With hybrid DFT (HSE06), we obtain for a sheet of Fe2Ga2S5 (P-3m1) (2 layers) (remark: not the ground state; doubtful: the cells may be in different spin or electronic states, so their differences needn't come from the stated change) an ionisation energy of 4.95 eV.

Calculations on monoclinic NaO2Cl (100) (C2/c) (d_slab = 5.8 Å) with HSE12 yield an ionisation energy of 6.57 eV.

With DFT (r2SCAN), we obtain for tetragonal KMoPO5Cl (100) (P4/nmm) (d_slab = 6.4 Å) an ionisation energy of 5.27 eV.

With DFT (r2SCAN), we obtain for tetragonal ordered Mg0.2Hg0.4Zn0.4Te (100) (I-4m2) (d_slab = 8.9 Å) an ionisation energy of 5.27 eV.

Calculations on orthorhombic CaH2F4 (010) (Fddd) (d_slab = 5.0 Å) with DFT (r2SCAN) yield an ionisation energy of 9.41 eV.

With HISS, we obtain for rhombohedral neodymium oxide fluoride (0001) (R-3m) (d_slab = 13.0 Å) an ionisation energy of 7.29 eV.

Calculations on a 2D sheet of tetragonal ThNAt (P4/nmm) (3-layer-thick film) with optB86b-vdW yield an ionisation energy of 5.67 eV.

With DFT (PBEsol), we obtain for a sheet of SnSe2 an ionisation energy of 5.98 eV.

With DFT (PBEsol), we obtain for the (10-10) surface of SrZnO2 (P3121) (16.3 Å film) an ionisation energy of 4.35 eV.

Calculations on a 2D sheet of monoclinic ordered In0.25Ga0.75Te0.5Se0.5 (Cm) (number of layers: 1) with MS0 (remark: doubtful) yield an ionisation energy of 5.36 eV.

Calculations on the (010) facet of orthorhombic Cu2SnS3 (dicopper tin trisulfide) (Fdd2) (d_slab = 5.7 Å) with DFT (r2SCAN) yield an ionisation energy of 5.05 eV. When Cu2SnS3 (Cc) is measured, the ionisation energy is 5.18 eV (powder, photoemission yield spectroscopy).

Calculations on the (001) surface of CuSbS2 (C2/c) (10.6 Å film) with DFT (PBEsol) yield an ionisation energy of 4.87 eV. Experimentally, CuSbS2 (Pnma) has an ionisation energy of 4.98 eV (XPS).

Calculations on a 2D sheet of TaMoSe3Te with hybrid DFT (HSE06) yield an ionisation energy of 5.57 eV.

Calculations on the (001) surface of InGaAl2O6 (C2/c) (10.4 Å film) with DFT (PBEsol) yield an ionisation energy of 6.98 eV.

Calculations on orthorhombic K2AgVSe4 (100) (Fddd) (d_slab = 5.9 Å) with DFT (PBEsol) yield an ionisation energy of 3.93 eV.

Calculations on orthorhombic Sr2HfS4 (100) (Pbam) (d_slab = 14.6 Å) with HSE12s+SOC yield an ionisation energy of 5.80 eV.

Calculations on the (11-20) surface of Cd2HgZn2Se5 (R3m) (4.2 Å film) with DFT (PBEsol) yield an ionisation energy of 5.69 eV.

Calculations on the (100) surface of Hg5S3Se2 (C2) (18.9 Å film) with hybrid DFT (HSE06) yield an ionisation energy of 6.21 eV.

With PBEsol+D3(BJ), we obtain for the (010) surface of MgBe2S3 (Cc) (5.5 Å film) an ionisation energy of 5.86 eV.

With GAM, we obtain for trigonal ordered Ga0.5Al1.5NP (11-20) (P3m1) (d_slab = 7.0 Å) an ionisation energy of 5.33 eV.

With DFT-LDA, we obtain for a (001) thin film of PbF3 (approximately 9 Å thick) an ionisation energy of 8.61 eV.

With TM, we obtain for monoclinic Cs2ZrCl4Br2 (100) (C2/m) (d_slab = 12.8 Å) an ionisation energy of 6.17 eV.

With DFT-LDA, we obtain for a 2D sheet of monoclinic Hf2ZrS2Se4 (C2/m) (2-layer-thick film) an ionisation energy of 5.91 eV.

With HISS, we obtain for tetragonal Sr2Sb2Te (101) (I4/mmm) (d_slab = 12.5 Å) an ionisation energy of 2.89 eV.